{"compound": "B1 ZrC", "method": "PBE", "near-Fermi-level density of states (DOS, window half-width ≈ 0.2 eV) [states/eV per atom]": 0.154, "avg. Fermi velocity vF [10⁵ m/s]": 5.577}
{"compound": "Na2AlBC2", "space_group": "P-6m2", "method": "MACE-MPA-0 (machine-learned potential)", "volume per atom [Å3/atom]": 12.4}
{"compound": "Cs2PdAuF6", "space_group": "Fm-3m", "method": "PBEsol", "near-Fermi-level density of states (DOS, window half-width ≈ 0.2 eV) [states/eV per atom]": 0.316}
{"compound": "VBr3", "system": "two-dimensional crystal, biaxial strain ε∥ = +0.5%", "method": "MACE-MPA-0 (machine-learned potential)", "energy difference ΔE with respect to the unstrained lattice [meV atom⁻¹]": 0.246, "mean in-plane 2D stress (positive = tensile) [N/m]": 0.165}
{"compound": "Rb2GeSe3", "space_group": "C2/m", "system": "+1.5% biaxial strain in the (001) plane", "method": "LDA", "electron band mass [m₀]": 0.88}
{"compound": "Ag2GaBSi2", "space_group": "P-6m2", "method": "PBEsol", "volume per atom [Å3/atom]": 16.0}
{"compound": "Al2NP", "space_group": "R3m", "system": "uniaxial [1-100] strain of -1%", "method": "PET-MAD-S 1.6 (machine-learned potential)", "lowest zone-centre optic mode frequency (negative when imaginary) [1/cm]": 167.6}
{"compound": "Mg2TlAlI8", "space_group": "Cmmm", "method": "PBE+D4", "remark": "doubtful: it includes the strain energy of another functional's geometry", "E_form [eV/atom]": -1.01}
{"compound": "NiZn2O3", "space_group": "Cm", "method": "SevenNet-l3i5 (machine-learned potential)", "remark": "not the ground state", "Voigt–Reuss–Hill shear modulus [GPa]": 14.57, "Young's modulus (Voigt–Reuss–Hill average) [GPa]": 41.80, "highest phonon frequency at q = 0 for the cell used in the calculation [1/cm]": 454.3, "Voigt-Reuss-Hill Poisson ratio ν_VRH": 0.435, "polycrystalline longitudinal sound velocity [km/s]": 4.891, "polycrystalline transverse sound velocity [km/s]": 1.659}
{"compound": "Mg2MoB6", "space_group": "P6/mmm", "method": "PBEsol", "remark": "doubtful", "near-Fermi-level density of states (DOS, window half-width ≈ 0.2 eV) [states/eV per atom]": 0.256}
{"compound": "ordered Ba0.5Sr0.5TiO3", "space_group": "Fm-3m", "method": "PBEsol", "calculated minimum vertical band gap [eV]": 1.800, "measured": "Ba0.5Sr0.5TiO3 (alloy, Pm-3m): smallest direct gap = 3.96 eV (film, optical transmittance)"}
{"compound": "Ni2SeO", "space_group": "P4/mmm", "system": "at p = 7.5 GPa", "method": "PBEsol", "remark": "doubtful", "net spin moment [μ_B/atom]": 0.00}
{"compound": "CaZrIr6Si4", "space_group": "P6/mmm", "method": "LDA", "calculated VBM–CBM gap [eV]": 0.00}
{"compound": "ordered Sn0.25Ge0.5Si0.25O2", "space_group": "Imm2", "system": "at p = 12 GPa", "method": "vdW-DF-C09", "calculated VBM–CBM gap [eV]": 2.18}
{"compound": "Li4CTe6O", "space_group": "P-62m", "method": "LAK", "remark": "doubtful", "near-Fermi-level density of states (DOS, window half-width ≈ 0.4 eV) [states/eV per atom]": 0.345}
{"compound": "SnSe", "system": "two-dimensional crystal, biaxial strain ε∥ = +1.5%", "method": "HSE06@PBE", "IP [eV]": 4.68}
{"compound": "InAl3P4", "space_group": "R3m", "system": "+1.5% biaxial strain in the (10-10) plane", "method": "GFN1-xTB (tight binding)", "energy difference ΔE with respect to the unstrained lattice [meV atom⁻¹]": 3.990, "mean in-plane stress (negative in compression) [GPa]": 1.852}
{"compound": "Fe3Al", "space_group": "Fm-3m", "method": "PBEsol", "unit-cell edge length a [Å]": 5.662, "ρ [g cm⁻³]": 7.120, "average nearest-neighbour interatomic distance [Å]": 2.452, "shortest Al–X distance (X in the first shell) [Å]": 2.452, "longest Al bond length in the first coordination shell [Å]": 2.452, "measured": "a = 5.812 Å (cubic), density = 6.72 g/cm³ (DO3, listed for Cr-containing Fe3Al (about 5% Cr, minor Mo, Nb, Zr, B))"}
{"compound": "WTiV2Si4", "space_group": "Pmm2", "system": "biaxially strained by -1.5% in the (100) plane", "method": "PBEsol", "volume per atom [Å3/atom]": 13.5}
{"compound": "ordered Zr0.5Ti0.5BiBr", "system": "two-dimensional crystal", "method": "PBE", "average nearest-neighbour interatomic distance [Å]": 2.760, "vertical height h between the lowest and highest atoms [Å]": 4.313, "unit-cell edge length a [Å]": 3.352, "cell parameter along the b axis [Å]": 6.836, "⟨dNN⟩ (Bi site, 3-fold coordination) [Å]": 3.028}
{"compound": "Ti3Nb2Cu5", "space_group": "P3m1", "method": "PBEsol", "E_form [eV/atom]": 0.15}
{"compound": "ScSi2NbO8", "space_group": "I-4m2", "method": "RPBE", "direction-averaged hole mass mh (harmonic mean) [m₀]": 2.468}
{"compound": "Ba2ZnO3", "space_group": "C2/c", "method": "PBE", "remark": "doubtful", "direction-averaged hole mass mh (harmonic mean) [m₀]": 1.489}
{"compound": "MnFeCo3Pd3", "space_group": "P4mm", "system": "biaxially strained by +0.8% in the (001) plane", "method": "PBE", "unit-cell edge length a [Å]": 3.888, "cell length c [Å]": 7.045, "ρ [g cm⁻³]": 9.464, "average nearest-neighbour interatomic distance [Å]": 2.522, "shortest Mn–X distance (X in the first shell) [Å]": 2.641, "longest Mn bond length in the first coordination shell [Å]": 2.805}
{"compound": "WRu3O8", "space_group": "Cmmm", "method": "revPBE", "volume per atom [Å3/atom]": 11.1}
{"compound": "NaAg4Sb2", "space_group": "R-3m", "method": "PBEsol", "near-Fermi-level density of states (DOS, window half-width ≈ 0.2 eV) [states/eV per atom]": 0.285}
{"compound": "SnPb2S3", "space_group": "I4/mmm", "system": "uniaxial [001] strain of -1.5%", "method": "AM05+SOC", "volume per atom [Å3/atom]": 24.7}
{"compound": "Ba2ZrSnO6", "space_group": "P4/mmm", "method": "rigid-ion Morse (force field)", "Voigt–Reuss–Hill shear modulus [GPa]": 97.83, "Young's modulus (Voigt–Reuss–Hill average) [GPa]": 245.3, "C11 [GPa]": 293.1, "C12 [GPa]": 112.7, "C13 [GPa]": 89.97, "C33 [GPa]": 324.4}
{"compound": "ScGa2Y3N6", "space_group": "Cm", "method": "HSE06", "calculated VBM–CBM gap [eV]": 2.85}
{"compound": "BiMn2SbO6", "space_group": "R3", "system": "ferromagnetic (0001) planes stacked antiferromagnetically", "method": "PBEsol+U", "net spin moment [μ_B/atom]": 0.20}
{"compound": "18R-ZnS", "system": "R3m starting geometry (form 1)", "method": "PET-OMAD-S (machine-learned potential)", "volume per atom [Å3/atom]": 19.2, "measured": "ZnS (8-layer polytype, P63mc): volume = 19.71 Å³/atom (diffraction)"}
{"compound": "Hf3Cu4Ge2", "space_group": "P-62m", "system": "uniaxial [11-20] strain of +3.6%", "method": "LDA", "near-Fermi-level density of states (DOS, window half-width ≈ 0.2 eV) [states/eV per atom]": 0.360, "energy difference ΔE with respect to the unstrained lattice [meV atom⁻¹]": 10.15, "σ_uniaxial (tensile > 0) [GPa]": 5.822}